1. rhombohedral scandium indium oxide (ScInO3) (R-3), start: r²SCAN: GW (G0W0 from r2SCAN) theoretical band gap 5.32 eV
2. DyFeO3 orthoferrite, point defect V_O^{×}, O-rich conditions: r2SCANh formation energy 5.19 eV
3. tetragonal Ag1 In3 P2 Se2 (P-4m2): r2SCAN+rVV10 volume 26.5 Å³ per atom
4. Mg3BN3 (P63/mmc): hybrid DFT (HSE06) formation energy -0.90 eV per atom
5. orthorhombic intermetallic Ba2Cd3Bi4 (Cmce): r2SCAN+rVV10 density 8.49 g/cm³, energy above competing phases -1 meV/atom, cohesive energy 2.67 eV/atom, states at Fermi level 0.32 per eV per atom
6. triclinic ordered Sb2Se2.625S0.375 (P-1), point defect Cd_Sb: r2SCAN+rVV10, against HSE06's band edges defect's donor level, below the conduction-band bottom 1.20 eV, defect's acceptor level, above the valence-band top 0.28 eV, defect's deepest level, from the nearer band edge 0.28 eV
7. CaTe3O8 (C2/c): hybrid DFT (HSE06) theoretical least direct gap 3.72 eV
8. rhombohedral magnesium zirconium oxide (MgZrO3) (R3c): DFT (r2SCAN) shear modulus 89 GPa, Young's modulus 226 GPa
9. trigonal ordered LiBr0.5Cl0.5 (P3m1): DFT (r2SCAN) net magnetic moment 0.00 μB per atom
10. monoclinic ordered Sr0.25Ca0.75O(31-1) surface (C2/m): the study of adsorption in HSE06 (starting from r2SCAN's structures) adsorption energy of F by HSE06 0.975 eV
11. CsPb2I5 (I4/mcm), ion: I, by: vacancy, directions: 1: a search for hops corrected in HSE06 (with a learned potential, which alone relaxed some or all structures) (remark: here with no correction for the supercell's size) migration barrier for I by vacancies along the easiest path, by HSE06 0.326 eV
12. tetragonal sodium palladium silicide (NaPd2Si2) (I4/mmm): DFT (r2SCAN) formation energy -0.49 eV per atom
13. orthorhombic intermetallic AgBi3(010) surface (Imm2): DFT (r2SCAN) adsorption energy of O by r2SCAN 1.088 eV, adsorption energy of OOH by r2SCAN 3.77 eV, adsorption energy of O less that of OOH by r2SCAN -2.68 eV
14. Mg3CdS4 (P-4m2): r2SCAN+rVV10 net magnetic moment 0.00 μB per atom
15. zinc-blende AlAs (F-43m), start: r²SCAN, carriers: holes: G0W0 from r2SCAN, with spin-orbit coupling where it matters, at 300 K density-of-states mass of the holes by G0W0 0.99 mₑ
16. tetragonal Bi2 O1 S2 (P4/nmm): hybrid DFT (HSE06) theoretical band gap 1.30 eV [measured: optical gap = 0.99 eV (from a Tauc plot that assumes a direct transition, at an unstated temperature, by diffuse reflectance, on a powder)]
17. orthorhombic sodium palladium oxide (Na2PdO2) (Immm): G0W0 from r2SCAN (with r2SCAN's spin-orbit coupling added) theoretical least direct gap by G0W0 with spin-orbit coupling 3.96 eV, theoretical excess of the least direct gap over the band gap by G0W0 with spin-orbit coupling 0.56 eV
18. Sr2SnO4 (P42/ncm), (100) surface: DFT (r2SCAN) surface energy 1.11 J/m²
19. tetragonal silver aluminum tin sulfide (AgAlSnS4) (P4322), point defect V_S^{×}, S-rich conditions: DFT (r2SCAN) formation energy 1.94 eV
20. rhombohedral lithium iron niobium oxide (Li24FeNb7O32) (R3m): DFT (r2SCAN) volume 9.1 Å³ per atom
21. triclinic zirconium nitride (Zr15N16) (P-1): r2SCAN+rVV10 volume 12.3 Å³ per atom
22. monoclinic chromium rhodium telluride (CrRh2Te4) (C2/m): DFT (r2SCAN) shear modulus 35 GPa, Young's modulus 90 GPa
23. triclinic Ca4 Co4 O32 P8 Ra1 Sr3 (P1): r2SCAN+U bulk modulus 80 GPa
24. orthorhombic silver zinc gallium selenide (AgZnGaSe3) (C2221): DD-r2SCANH with spin-orbit coupling excess of the least direct gap over the band gap by DD-r2SCANH 0.00 eV